How well do first-principles methods describe C3H6ClN3 (P21/c)?

Volume
- calculated, r²SCAN+rVV10: 10.21 Å³/atom
- expt.: 10.74 Å³/atom (293 K, diffraction)